Computed values

DFT-PBE predicts that cubic cadmium selenide (F-43m, cubic) (+2% biaxial strain in the (001) plane) has a theoretical smallest valence-to-conduction band gap at the same k-point of 0.372 eV. In experiments on unstrained CdSe (sphalerite, F-43m), the band gap is 1.7 eV (300 K, direct).
HSE06@PBE predicts that a freestanding sheet of AlBP2 has a theoretical smallest valence-to-conduction band gap at the same k-point of 2.481 eV.
DFT-r2SCAN gives indium gallium aluminum antimonide (InGaAlSb3) (P3m1, trigonal) a theoretical smallest valence-to-conduction band gap at the same k-point of 0.194 eV.
DFT-r2SCAN gives fluorite-type strontium chloride a theoretical smallest valence-to-conduction band gap at the same k-point of 6.058 eV. In experiments on it, the band gap is 7.5 eV.
PBEsol+D3(BJ) predicts that ordered CsZnCl1.5Br1.5 (P-6m2, hexagonal) (+1.2% biaxial strain in the (10-10) plane) has a theoretical smallest valence-to-conduction band gap at the same k-point of 3.624 eV.
HSE06@PBE predicts that Ba2PCl (R-3m, rhombohedral) (+1.5% biaxial strain in the (10-10) plane) has a theoretical smallest valence-to-conduction band gap at the same k-point of 1.837 eV.
LAK predicts that ScSi2NbO8 (I-4m2, tetragonal) (-1.2% biaxial strain in the (110) plane) has a theoretical smallest valence-to-conduction band gap at the same k-point of 3.475 eV.
PBE0@PBE predicts that AlB3N4 (P-4m2) has a theoretical smallest valence-to-conduction band gap at the same k-point of 5.532 eV.
DFT-HSE06 gives Bi3Sb3Te4Se2 (P3m1, trigonal) (remark: doubtful: the step to a band edge, which was taken from another method's bands, may not hold here) a theoretical smallest valence-to-conduction band gap at the same k-point of 0.445 eV.
r2SCAN+SOC predicts that a freestanding sheet of indium scandium selenide (InScSe3) has a theoretical smallest valence-to-conduction band gap at the same k-point of 2.397 eV.
DFT-PBE gives silver niobium oxide (AgNbO3) (Fd-3m, cubic) a theoretical smallest valence-to-conduction band gap at the same k-point of 1.556 eV. In experiments on AgNbO3 (Pbcm), the band gap is 2.8 eV (polycrystal, UV-vis absorption).
PBE0@PBE predicts that gold aluminum selenide (AuAlSe2) (Pmn2_1, orthorhombic) has a theoretical smallest valence-to-conduction band gap at the same k-point of 1.690 eV.
PBEsol0 predicts that Sn4PbSTe4 (R3m, rhombohedral) has a theoretical smallest valence-to-conduction band gap at the same k-point of 0.872 eV.
RPBE predicts that HfSiO4 (Ima2) has a theoretical smallest valence-to-conduction band gap at the same k-point of 4.490 eV.
HSE06@PBE gives 3R-molybdenum disulphide (R3m, rhombohedral) a theoretical smallest valence-to-conduction band gap at the same k-point of 2.385 eV.
DFT-PBE predicts that ordered MgGe0.5Sn0.5O3 (Cc, monoclinic) (+1.5% biaxial strain in the (100) plane) has a theoretical smallest valence-to-conduction band gap at the same k-point of 2.101 eV.
GW (G₀W₀@PBE) gives GeTiO3 (Amm2, orthorhombic) a theoretical smallest valence-to-conduction band gap at the same k-point of 4.186 eV.
DFT-r2SCAN predicts that cesium gallium fluoride (CsGaF4) (I-4m2, tetragonal) has a theoretical smallest valence-to-conduction band gap at the same k-point of 6.674 eV.
DFT-PBE gives GeSi2O6 (C222, orthorhombic) (-1.5% biaxial strain in the (001) plane) a theoretical smallest valence-to-conduction band gap at the same k-point of 4.713 eV.
DFT-HSE06 predicts that ZnIn6GeN8 (P3m1, trigonal) (+2.25% shear strain between [1-100] and [0001]) has a theoretical smallest valence-to-conduction band gap at the same k-point of 0.570 eV.
HSE06@PBE predicts that ordered AlP0.5As0.5 (P3m1, trigonal) (+2.4% shear strain between [1-100] and [0001]) has a theoretical smallest valence-to-conduction band gap at the same k-point of 2.698 eV.
DFT-HSE06 gives a sheet of InSe (+2.4% biaxial strain in its plane) a theoretical smallest valence-to-conduction band gap at the same k-point of 1.843 eV.
GLLB-SC predicts that indium gallium nitride (InGa5N6) (R3, rhombohedral) (+0.8% biaxial strain in the (11-20) plane) has a theoretical smallest valence-to-conduction band gap at the same k-point of 2.077 eV.
PBE0@PBE gives Au2ClBr (I41md) (-1.2% biaxial strain in the (001) plane) a theoretical smallest valence-to-conduction band gap at the same k-point of 3.685 eV.
DFT-PBEsol predicts that yttrium scandium indium nitride (YSc4InN6) (Cm, monoclinic) (-4.5% uniaxial strain along [010]) has a theoretical smallest valence-to-conduction band gap at the same k-point of 0.478 eV.
DFT-HSE06 gives ordered In0.5Ga0.5P (P-4m2, tetragonal) (on the lattice of InGaAs2) a theoretical smallest valence-to-conduction band gap at the same k-point of 1.099 eV. Measurements on unstrained In0.5Ga0.5P (alloy, F-43m) find a band gap of 1.9 eV (298 K, direct, random alloy (disordered Ga/In)).
HSE06@PBE gives zinc-blende AlP (F-43m) (+1% biaxial strain in the (001) plane) a theoretical smallest valence-to-conduction band gap at the same k-point of 4.002 eV. In the lab, unstrained AlP (F-43m) shows a smallest direct gap of 3.6 eV (298 K, at zone centre).
HSE06@PBE gives BaCaOSe (P4/mmm, tetragonal) (at 3 GPa) a theoretical smallest valence-to-conduction band gap at the same k-point of 3.146 eV.
PBE0@PBE gives ordered ZnSn0.5Si0.25Ge0.25N2 (P1, triclinic) (-3% biaxial strain in the (001) plane, other dimensions held) a theoretical smallest valence-to-conduction band gap at the same k-point of 3.409 eV.
DFT-HSE06 gives silver copper bromide (Ag2CuBr3) (P-3m1, trigonal) a theoretical smallest valence-to-conduction band gap at the same k-point of 1.886 eV.
HSE06@PBE gives rubidium thallium bismuth oxide (RbTlBi2O4) (C2, monoclinic) (-1% uniaxial strain along [100]) a theoretical smallest valence-to-conduction band gap at the same k-point of 3.259 eV.
DFT-PBE gives hafnium tin oxide (HfSn3O8) (P-4m2, tetragonal) a theoretical smallest valence-to-conduction band gap at the same k-point of 1.500 eV.